crystal; symmetry; case; functional; remark; result; observed
CrTa₈; I4/mmm, No. 139; -; r²SCAN; -; "unit cell dimension a 9.801 angstrom; c 3.250 angstrom; mass density 15.95 g/cm³; mean distance to the closest neighbouring atom 2.778 angstrom; minimum interatomic distance 2.740 angstrom"; -
Zn₇Rh; Fm3̄m, No. 225; neutral Zn antisite on the Rh site, supercell size: 32 atoms; r²SCAN+SOC; -; density of states within about 0.4 eV of the Fermi energy 0.256 states/eV per atom; -
RhRu₅; R32, No. 155; (101̄0) face, t_film = 4.0 Å; r²SCAN+D3(BJ); -; work function 4.41 eV; -
Au₃LaSr; Cmcm, No. 63; -; WC; doubtful: it includes the strain energy of another functional's geometry; ΔH_f -0.71 eV per atom; -
ZnO; Pbca, No. 61; neutral vacant Zn site, 32-site supercell, μ_Zn at the Zn-rich limit; PBEsol; -; E_f 5.34 eV; -
Hf6GeAs2; P31m; Ti substituting for Hf (12-fold site), 1 in 18; PBEsol; -; density of states within about 0.4 eV of the Fermi energy 0.477 states/eV per atom; -
Ni8SnAs2; P-1; (100) surface, 12.3 Å film; HSE06; -; computed electronic band gap 0.00 eV; -
ScLa₂; -; (110) surface slab, ca. 10 Å thick; PBEsol+SOC; -; work function 2.95 eV; -
NbFeGe₂; P4/nmm, No. 129; Nb-site vanadium, substituted fraction x = 1/8; PBEsol; -; "density of states within about 0.4 eV of the Fermi energy 0.636 states/eV per atom; spin polarisation near the Fermi level -26.96 %; net spin magnetisation per cell 21.27 μ_B; maximum local spin moment 2.468 μ_B"; -
ZrRb₂Cl₄Br₂; I4/m, No. 87; -; LDA; -; computed direct gap E_g,dir 3.097 eV; ZrRb2Cl4Br2 (alloy, Fm-3m): optical gap = 3.78 eV (optical band gap)
Ta₂FeBa₃O₉; P3̄m1, No. 164; -; SevenNet-l3i5 (machine-learned potential); -; "C44 29.55 GPa; Poisson's ratio ν_H in the Hill approximation 0.360; longitudinal acoustic velocity (polycrystalline average) 4.906 km s⁻¹; isotropic aggregate V_S 2.296 km s⁻¹; elastic Debye temperature θ_D 317.0 K"; -
WMo4S4Se6; Cm; sheet, 1 layer; r²SCAN; -; computed direct gap E_g,dir 1.672 eV; -